Formula  Symmetry  System  lab value  Theory  Result
Zn7Al22O40  P1  -  -  hybrid DFT (HSE06)  calculated minimum vertical gap between the valence and conduction bands 5.41 eV
(001)-oriented Ta₁₁Ru₆Hg₂ surface  I4/mmm  -  -  the study of adsorption in HSE06+D4 (starting from r²SCAN's structures)  adsorption energy of oxygen from HSE06 with the D4 dispersion correction 2.36 eV
SrLaTl₂  P4/mmm  -  -  DFT (r2SCAN)  net magnetic moment μ 0.00 μ_B/atom
Pt₅Al₃  Cmmm  -  -  DFT (r2SCAN)  K0 223 GPa
(210)-oriented BaCu₂Te₂ surface  Pnma  -  -  r²SCAN+rVV10  surface energy γ 0.59 J m-2
Li₃In₁₇N₁₈  Cm  -  -  DFT (r2SCAN)  theoretical density 6.57 g cm⁻³; decomposition energy ΔEd (compound minus competing phases) 20 meV/atom; cohesion energy 3.60 eV/atom
Y₃Si₂  R3̄  compare: mixture  -  DFT (LDA)  DFT-LDA atomic volume 23.02 Å3/atom; formation energy in the local density approximation -0.736 eV/atom
Ca₂Y₂Mn₂O₉  P321  -  -  hybrid DFT (HSE06)  atomic volume 12.0 Å3/atom
Zr₃In  I4/mmm  -  -  DFT (r2SCAN)  formation energy per atom -0.28 eV/atom
Ni₂SbTe  P3̄m1  -  -  DFT (r2SCAN)  net magnetic moment μ 0.00 μ_B/atom
(041)-oriented VTe₃ surface  Cmcm  -  -  r²SCAN+rVV10  surface energy γ 0.29 J m-2
TlIn₂Ga₂O₆(AsO₄)  P1̄  -  -  r²SCAN+rVV10  formation energy per atom -1.66 eV/atom
(101̄0)-oriented Ni₆Ge₂Si surface  P6̄2m  spin polarization neglected  -  DFT (r2SCAN)  surface energy γ 1.86 J m-2
SmTa3O9  Pmc21  -  -  DFT (r2SCAN)  theoretical density 7.92 g cm⁻³; decomposition energy ΔEd (compound minus competing phases) 23 meV/atom
HgTi2O5  Cmcm  -  -  DFT (r2SCAN)  calculated band gap 2.49 eV
SrTiN₂  P4/nmm  -  band gap = 1.63 eV (polycrystal, optical absorption edge)  hybrid DFT (HSE06)  calculated minimum vertical gap between the valence and conduction bands 1.96 eV; bandgap calculated with spin–orbit coupling (SOC) 1.94 eV